HfVS4 (Pc) was studied in PBEsol, where its largest spin moment on one atom equals 1.110 μB.

The (110) face of CsKMnH6 (F-43m) (12.0-Å-thick slab) was studied in PBEsol, where its largest spin moment on one atom equals 2.963 μB.

Within HSEsol, Ti2Cl3I2Br (Pm) is found to have a largest spin moment on one atom of 0.000 μB.

A neutral V_Li center in LiBiCl2Br2 (Cmmm) (supercell of 24 atoms) was studied in revPBE+D3(BJ), where its largest spin moment on one atom equals 0.134 μB.

The (110) surface of CrTaO4 (I41md) (4.6 Å film) was studied in r2SCAN+rVV10, where its largest spin moment on one atom equals 2.339 μB.

Within HSE06, CrSBr (Pmmn) is found to have a largest spin moment on one atom of 3.106 μB. When it is measured, the ordered moment is 3.09 μB (for Cr, at 1.8 K, by neutron diffraction, on a powder).

CaCuF4 (I4/mcm) was studied in revPBE+D3, where its largest spin moment on one atom equals 0.680 μB.

NiPtPdAu (Cm) was studied in PBEsol, where its largest spin moment on one atom equals 0.791 μB.